How well do first-principles methods describe C4H6Mn2O6 (P21/c)?

### Volume
| source | value | notes |
|---|---|---|
| r2SCAN+U+rVV10 | 9.49 Å³/atom | calculated |
| expt. | 9.60 Å³/atom | 120 K, diffraction |